Computed values

Within DFT-r2SCAN, KScHf2O6 [Amm2, no. 38] (at p = 10 GPa) is found to have a volume per atom of 12.9 Å³ per atom.

Within DFT (LDA), SrBiNO2 [I4/mcm, no. 140] is found to have a heat of formation of -1.35 eV atom⁻¹.

ZnTe ((001) biaxial strain, ε = +2.25%) was studied in bond-order (force field), where its energy relative to the unstrained structure equals 5.195 meV per atom and its avg. in-plane stress (+ = tension) equals 1.275 GPa.

HfSiO4 [P-6m2] was studied in DFT-PBEsol (remark: without LO-TO splitting), where its highest Γ-point phonon frequency equals 1176 1/cm. In experiments on HfSiO4 (I41/amd), the highest zone-centre phonon is 1018 cm⁻¹ (Raman spectroscopy).

Within DFT-PBE, ZrWSe2Te2 [P2/m, no. 10] is found to have a volume per atom of 27.2 Å³ per atom.

CuGaTi2O6 [R3, no. 146] (under uniaxial strain of +1.6% in the [1-100] direction) was studied in DFT-PBE, where its c equals 13.85 Å, its crystallographic density Dx equals 5.124 g/cm³, its average nearest-neighbor distance equals 1.916 Å, its min. Ga–1NN distance equals 1.960 Å, its longest center-to-vertex distance in the Ga coordination polyhedron equals 2.153 Å and its mean transverse strain ε_trans equals -0.533 %.

Within DFT-PBEsol, TaNbRu2 [P4/mmm, no. 123] ((001) biaxial strain, ε = +0.8%) is found to have an average DOS within approximately ±0.2 eV of the Fermi level of 0.891 states/eV per atom, an average Fermi velocity of 3.784 10⁵ m/s and an avg. in-plane stress (+ = tension) of 2.393 GPa.

CSiO4 [I41md, no. 109] was studied in DFT-PBEsol, where its compression modulus equals 152 GPa.

Sc3InN4 [Cmmm, no. 65] was studied in PW91 (remark: doubtful: it includes the strain energy of another functional's geometry), where its total energy minus that of the C2/m configuration in which 42% of pairs are unlike equals 3.663 meV per atom.

GaAl2P3 [P3m1, no. 156] (same cell size and shape as GaAl2As3) was studied in DFT (LDA) (remark: without LO-TO splitting), where its highest Γ-point phonon frequency equals 397 1/cm.

GdVO4 [I41/amd] (+1% biaxial strain in the (001) plane) was studied in DFT-PBE, where its calculated energy gap equals 2.88 eV.

Within DFT (LDA), GeTa2C2Sn [P3m1, no. 156] ((0001) biaxial strain, ε = -0.5%) is found to have an εzz (z normal to the (0001) plane) of 0.416 %.

Within DFT-r2SCAN, TiNbRuCo [P4mm, no. 99] is found to have an average DOS within approximately ±0.2 eV of the Fermi level of 0.497 states/eV per atom, an average Fermi velocity of 3.578 10⁵ m/s, a spin polarization near EF of 31.28 % and a highest spin moment of any atom of 1.621 μB.

Within DFT (LDA), In4P3As [I-42m, no. 121] is found to have a volume per atom of 25.2 Å³ per atom.

Within DFT-PBEsol, YAl2N3 [Cmc21, no. 36] (under uniaxial strain of +2% in the [010] direction) is found to have an electron band mass of 0.58 m0.

TiTaGe2Si2 [F222] was studied in DFT-r2SCAN, where its longest center-to-vertex distance in the Si coordination polyhedron equals 3.321 Å.

Within vdW-DF2, TiCo [P4/nmm, no. 129] is found to have a magnetization M of 0.48 μ_B/atom.

Within DFT-PBEsol, CrMoN2 [P-3m1, no. 164] (remark: doubtful) is found to have an average DOS within approximately ±0.2 eV of the Fermi level of 0.676 states/eV per atom and an average Fermi velocity of 4.367 10⁵ m/s.

ReSSe [P-3m1, no. 164] was studied in MS2, where its average DOS within approximately ±0.2 eV of the Fermi level equals 0.624 states/eV per atom.

Within PET-OMAD-S (machine-learned potential), MgZnW2O8 [P2] (remark: without LO-TO splitting) is found to have a highest Γ-point phonon frequency of 887 1/cm.

Within PET-MAD-S 1.6 (machine-learned potential), wurtzite GaP [P63mc, no. 186] is found to have a ΔE relative to the ZB phase of 7.94 meV per atom.

Within PBE+D3, an atomically thin sheet of BiAsN2F2 is found to have a valence band maximum below the vacuum level of 5.94 eV.

Within DFT-PBEsol, In2SbBi [R3m] (+1.6% biaxial strain in the (0001) plane) is found to have a unit cell dimension a of 4.757 Å, a c of 22.67 Å, a crystallographic density Dx of 6.284 g/cm³, an average nearest-neighbor distance of 2.863 Å, a min. Bi–1NN distance of 2.908 Å and a longest center-to-vertex distance in the Bi coordination polyhedron of 2.909 Å.

Within WC, ReMoO6 [Pmm2, no. 25] is found to have an average DOS within approximately ±0.2 eV of the Fermi level of 0.160 states/eV per atom.